Calculated properties

DFT (PBEsol) predicts that Ni3Ag2CuSn2 intermetallic (Pmm2) (+1% biaxial strain in the (001) plane) has a density of states within about 0.2 eV of the Fermi level of 0.507 states/eV per atom, an energy relative to the unstrained cell of 0.402 meV/atom and a mean in-plane stress, positive in tension of 0.569 GPa.
DFT (PBEsol) predicts that a 2D sheet of Ga2SeTe2 (on the lattice of Sb2SeTe2) has a density of states within about 0.2 eV of the Fermi level of 0.676 states/eV per atom.
LAK predicts that ZrTi3Si2Ge2 (Pm) (at 16 GPa) has a calculated band gap of 0.00 eV.
SevenNet-l3i5 (machine-learned potential) gives vacancy-ordered double perovskite Cs2WCl6 a bulk modulus of 10 GPa.
vdW-DF2 predicts that lithium indium oxide (LiInO2) (P4/mmm) (at 20 GPa) has a volume of 10.0 Å³ per atom.
GFN1-xTB (tight binding) gives rock-salt GaN (Fm-3m) a shear modulus (Hill average) of 65.17 GPa, a Young's modulus (Hill average) of 163.1 GPa, an energy relative to the wurtzite structure of 381.1 meV/atom, a Poisson's ratio (Hill average) of 0.252, a longitudinal speed of sound in a polycrystal of 5.578 km/s and a transverse speed of sound in a polycrystal of 3.213 km/s. In experiments on GaN (P63mc), the Young's modulus is 295 GPa (nanoindentation), the Poisson's ratio is 0.18 (single crystal, 298 K) and the transverse speed of sound is 4.44 km/s (from the single-crystal elastic constants). In experiments on GaN (wurtzite, P63mc), the shear modulus is 121 GPa (single crystal, indentation) and the longitudinal speed of sound is 8 km/s.
PBE+D3(BJ) predicts that B2NP (Pmm2) (at 0.5 GPa) has a volume of 11.8 Å³ per atom.
HSE06@PBE predicts that cubic CsPbF3 (-1.5% biaxial strain in the (001) plane) has a calculated smallest direct gap of 3.431 eV.
PBE+D3 predicts that Al6AsSb5 (Cm) has a hole mass (harmonic mean over directions) of 0.187 m_e.
optB86b-vdW gives NbWCN (Pmn2_1) (remark: doubtful: it includes the strain energy of another functional's geometry) an energy relative to the Cm order of -11.14 meV/atom.
vdW-DF-C09 gives Ni3Si (Pm-3m) (remark: doubtful) a density of states within about 0.2 eV of the Fermi level of 0.456 states/eV per atom.
PBE+D3(BJ) predicts that Mg2Cd2ZnHgTe6 (C2) (-0.5% biaxial strain in the (100) plane) has a calculated band gap of 0.81 eV.
r2SCAN meta-GGA gives cesium lithium tin nitride (CsLiSnN2) (P-4m2) (+1% biaxial strain in the (001) plane) a mean electron mass of 0.24 electron masses.
DFT (PBEsol) gives LaScAl2O6 (P4/mmm) a calculated band gap of 1.94 eV.
DFT (PBE) gives TiNbAl6 intermetallic (Cmmm) (-1.5% uniaxial strain along [100]) (remark: without LO-TO splitting) a top optical phonon of 396 cm⁻¹.
MACE-MPA-0 (machine-learned potential) predicts that lithium tantalum osmium sulfide (Li2TaOsS6) (R3) has a bulk modulus of 51 GPa.
MACE-MPA-0 (machine-learned potential) gives Hf3TiCN3 (I4mm) (remark: without LO-TO splitting) a top optical phonon of 554 cm⁻¹.
GW (G0W0@PBE) gives B2AsSb (P-4m2) (+2% biaxial strain in the (001) plane, other dimensions held) a calculated smallest direct gap of 1.292 eV.
DFT-LDA predicts that GeSi2O6 (C222) (+3% uniaxial strain along [001], other dimensions held) has a calculated band gap of 4.38 eV.
DFT (PBEsol) predicts that BaSrCd4Si4 (Cm) (+1% biaxial strain in the (001) plane) has a longest distance from Si to its first shell of neighbours of 2.780 Å and a strain normal to the (001) plane of -0.578 %.
optB88-vdW predicts that GaAlAsSb (P3m1) has a volume of 27.3 Å³ per atom.
r2SCAN+rVV10 gives CuAl2 intermetallic (I4/mmm) (remark: doubtful) a mean Fermi velocity of 10.52 10⁵ m/s.
DFT (PBE) predicts that CoNiCu2 intermetallic (Pmm2) (+2% uniaxial strain along [100]) has a net moment of 0.51 μB per atom.
GFN1-xTB (tight binding) gives nickel silicide (NiSi) (Fm-3m) a volume of 14.5 Å³ per atom. Measurements on NiSi (Pnma) find a volume of 12.10 Å³/atom (diffraction).
MACE-MPA-0 (machine-learned potential) predicts that CoIrAl5 (Cm) has an energy of formation of -0.36 eV per atom.
r2SCAN meta-GGA gives silver vanadium oxide (AgVO3) (Fd-3m) a mean electron mass of 0.61 electron masses.
SevenNet-l3i5 (machine-learned potential) predicts that ZrSi3C2Ge2 (Pm) has a volume of 16.5 Å³ per atom.
DFT (PBE) gives inverse perovskite Sr3SnO (remark: without LO-TO splitting) a top optical phonon of 236 cm⁻¹.
PET-OMat-S (machine-learned potential) predicts that SrSnS2 (P21/c) has a volume of 27.5 Å³ per atom.
DFT (PBEsol) predicts that rutile VO2 (remark: doubtful: it includes the strain energy of another functional's geometry) has an energy of formation of -2.37 eV per atom. As measured, VO2 (P42/mnm) has a formation enthalpy of -713 kJ/mol (tetragonal).
PW91 gives ZrTi7N4 (Cm) (-1% biaxial strain in the (001) plane) a volume of 12.8 Å³ per atom.
DFT (PBEsol) gives hafnium molybdenum oxide (HfMoO5) (Pm) (remark: doubtful) a mean electronic relative permittivity of 6.358 and a long-wavelength refractive index (mean over directions) of 2.522.